Computed values

crystal, symmetry, case, functional, remark, result, expt.
tetragonal Bi2FeAlO6, "P4/mmm, No. 123", -, HSEsol, -, net spin moment 0.50 Bohr magnetons per atom, -
tetragonal V4CrSe4, "I4/m, No. 87", -, PET-OMat-S (machine-learned potential), -, formation energy per atom -0.56 eV atom⁻¹, -
monoclinic Ti3VB4, "Cm, No. 8", under uniaxial strain of +1.5% in the [100] direction, DFT (r2SCAN), -, volume 10.3 A^3/atom, -
trigonal ordered In0.5Ga0.5Sb, "P3m1, No. 156", -, vdW-DF2, -, formation energy per atom -0.12 eV atom⁻¹, -
Ta2W3Mo4, P-3m1, -, hybrid DFT (HSE06), -, DOS near EF (about ±0.2 eV) 0.266 states/eV per atom, -
cubic Ba2NiO4, "Fd-3m, No. 227", -, DFT (r2SCAN), -, theoretical band-gap energy 0.00 eV, -
orthorhombic Ba3BiAs4, "Immm, No. 71", under uniaxial strain of +1.5% in the [001] direction, optB88-vdW, doubtful, DOS near EF (about ±0.2 eV) 0.372 states/eV per atom, -
monoclinic ordered SrCuCrTe0.5S2.5, "Pm, No. 6", -, WC, -, theoretical band-gap energy 0.15 eV, -
Cr2CN, Ama2, -, TPSS, doubtful: it includes the strain energy of another functional's geometry, formation energy per atom -0.30 eV atom⁻¹, -
monoclinic In4GaAlP6, "Cm, No. 8", -, PET-MAD-S 1.6 (machine-learned potential), -, "arithmetic mean of the Voigt and Reuss shear moduli 36.41 GPa; VRH-averaged elastic modulus E 92.92 GPa; Poisson's ratio (Voigt–Reuss–Hill average) 0.276; hardness (Vickers, empirical estimate) 5.498 GPa; longitudinal wave velocity of the polycrystalline aggregate 5.226 km/s; isotropic aggregate VS 2.906 km/s", -
orthorhombic strontium peroxide, "Pnma, No. 62", -, DFT (r2SCAN), -, volume 17.4 A^3/atom, SrO2 (I4/mmm): volume = 13.76 Å³/atom (diffraction)
trigonal Mn6N, "P-31m, No. 162", -, SevenNet-l3i5 (machine-learned potential), -, arithmetic mean of the Voigt and Reuss shear moduli 71.17 GPa; VRH-averaged elastic modulus E 176.2 GPa; elastic constant C11 205.9 GPa; elastic constant C12 54.24 GPa; elastic constant C13 49.87 GPa; elastic constant C33 299.6 GPa, -
rhombohedral ordered InP0.4As0.4Sb0.2, "R3m, No. 160", -, DFT (PBEsol), -, formation energy per atom -0.14 eV atom⁻¹, -
tetragonal Ca3Sc2O6, "I4/mmm, No. 139", -, hybrid DFT (HSE06), -, theoretical band-gap energy 4.42 eV, -
D03 Fe3Ge, -, -, HLE17, -, net spin moment 1.77 Bohr magnetons per atom, saturation moment per atom = 1.323 μB (saturation magnetisation)
tetragonal Ba2SrRuS6, "I4/m, No. 87", -, PBEsol+DMFT, -, theoretical band-gap energy 0.00 eV, -
tetragonal AgPbSeF, "P4/nmm, No. 129", +2% (001) biaxial strain, DFT (PBEsol), -, hole conductivity effective mass (directional harmonic mean) 0.472 m_e; strain energy per atom 3.604 meV atom⁻¹; mean in-plane stress (negative in compression) 1.455 GPa, -
monoclinic ScCuSSe, "C2/m, No. 12", -, hybrid DFT (HSE06), -, formation energy per atom -1.42 eV atom⁻¹, -
rhombohedral PtSc2SnO6, "R3, No. 146", -, hybrid DFT (HSE06), -, DOS near EF (about ±0.2 eV) 0.488 states/eV per atom, -
hexagonal Fe3Sn, "P63/mmc, No. 194", fixed Fe3Ga cell, DFT (r2SCAN), -, net spin moment 1.71 Bohr magnetons per atom, "Fe3Sn (P63/mmc): net moment = 1.7 μB/atom (at 2 K, by SQUID magnetometry, on a single crystal)"
4H-Ag, P63/mmc, "-3% uniaxial strain along [0001], other dimensions held", EAM (force field), -, strain energy per atom 9.384 meV atom⁻¹; uniaxial stress σ (positive in tension) -6.109 GPa, -
trigonal Zn3Se2Te, "P3m1, No. 156", -, Stillinger-Weber (force field), -, volume 24.7 A^3/atom, -
tetragonal Mg5CrNi2O8, "P4/mmm, No. 123", -, DFT (r2SCAN), doubtful: two programs disagree under PBEsol, largest local magnetic moment (spin contribution) 3.098 Bohr magnetons, -
trigonal Al3B3N4As2, "P3m1, No. 156", "biaxially strained by -1.5% in the (0001) plane, cell otherwise fixed", r²SCAN+rVV10, -, mean NN distance 1.756 Å; distance from arsenic to the closest atom in its first coordination shell 1.939 Å; longest As bond length in the first coordination shell 2.015 Å, -
orthorhombic Sc2Se2Te, "Immm, No. 71", "biaxially strained by +1% in the (001) plane, cell otherwise fixed", DFT-LDA, -, hole conductivity effective mass (directional harmonic mean) 0.205 m_e; strain energy per atom 2.178 meV atom⁻¹; mean in-plane stress (negative in compression) 1.450 GPa, -
tetragonal ordered Mg0.25Cd0.5Hg0.25S, "I-42m, No. 121", -, revTPSS, -, photon energy at which the absorption coefficient reaches 10 μm⁻¹ 2.757 eV; 589 nm reflectivity 20.84 %; n(589 nm) 2.652; imaginary part of the refractive index at 589 nm 0.252; n(193 nm) 2.172; imaginary part of the refractive index at 193 nm 1.593, -
hexagonal tin ditelluride, "P63/mmc, No. 194", -, hybrid DFT (HSE06), doubtful: it includes the strain energy of another functional's geometry, energy relative to the pyrite phase 117.0 meV atom⁻¹, -
tetragonal Lu2Pt2In, "P4/mbm, No. 127", -, DFT (r2SCAN), without LO-TO splitting, highest Γ-point phonon frequency 146 cm-1, -
triclinic C9H5N, "P-1, No. 2", at 4 GPa, SCC-DFTB+LJ (tight binding), doubtful, CBM effective mass 8.45 m_e, -
tetragonal KSrAs, "P4/nmm, No. 129", -, DD-RSH-CAM, -, theoretical Eg^dir 1.879 eV; 50th-percentile optical transition energy 4.298 eV, -
Hf2Zr2NbS10, P3m1, -, HSE06+D3(BJ), -, theoretical band-gap energy 0.00 eV, -
orthorhombic ordered TiI2.5Br0.5, "Amm2, No. 38", +1% (001) biaxial strain, r²SCAN+D3(BJ), -, volume 35.2 A^3/atom, -